| crystal | symmetry | system | method | remark | result | observed |
|---|---|---|---|---|---|---|
| VRuPt2 | P4/mmm | - | r²SCAN | doubtful | density 15.82 g/cm³; mean distance to the nearest neighbour 2.684 Å; lattice constant a 3.795 Å; lattice constant c 3.952 Å; mean distance from the Ru site to its 12 nearest neighbours 2.721 Å | - |
| rhombohedral Rh3IrYCa | R3m | - | HSE06 | - | computed band gap 0.00 eV | - |
| WC-type RuB | - | biaxially strained by +1.2% in the (11-20) plane | r²SCAN | - | strain normal to the (11-20) plane -0.713 % | - |
| rhombohedral NiTiSi4 | R-3m | uniaxial strain ∥ [11-20]: +0.75% | PET-OMat-S (machine-learned potential) | without LO-TO splitting | top optical phonon 390 cm-1 | - |
| NaLiZrF6 | P312 | - | PET-MAD-S 1.6 (machine-learned potential) | - | bulk modulus 54 GPa | - |
| rhombohedral Cu3Al2Ge | R-3m | - | PBEsol | - | volume 13.7 Å³/atom | - |
| post-perovskite MgGeO3 | - | biaxially strained by +1% in the (100) plane | rigid-ion Morse (force field) | - | volume 9.5 Å³/atom | unstrained MgGeO3 (C2/c): volume = 10.88 Å³/atom (293 K, diffraction) |
| hexagonal-diamond Ge | P6_3/mmc | biaxially strained by +2.4% in the (11-20) plane | r²SCAN | without LO-TO splitting | top optical phonon 287 cm-1 | unstrained Ge (4-layer polytype, P63/mmc): highest zone-centre phonon = 299 cm⁻¹ (powder, Raman) |
| tetragonal InCuSiSe4 | I-4 | - | DD-RSH-CAM | - | computed band gap 2.54 eV | - |
| cubic Ru2VSi | Fm-3m | at a pressure of 7.5 GPa | LDA | not the ground state; without LO-TO splitting | top optical phonon 326 cm-1 | - |
| orthorhombic Ir4LaSrGe4 | Cmmm | - | r²SCAN | - | computed band gap 0.00 eV | - |
| 1T-PtS2 | - | biaxially strained by -3% in the (10-10) plane | rVV10 | without LO-TO splitting | top optical phonon 328 cm-1 | PtS2 (P-3m1): highest zone-centre phonon = 343 cm⁻¹ (film, Raman) |
| tetragonal Pb2Ru | I4/mcm | at a pressure of 3 GPa | HSE06 | - | computed band gap 0.00 eV | - |
| orthorhombic Cu2CaO3 | Pmmn | - | PBEsol | - | energy of formation -1.41 eV/atom | - |
| rhombohedral B2PSb | R3m | - | r²SCAN | without LO-TO splitting | top optical phonon 763 cm-1 | - |
| Cd5HgSe6 | P31m | - | r²SCAN+D3(BJ)-ATM | - | computed band gap 0.81 eV | - |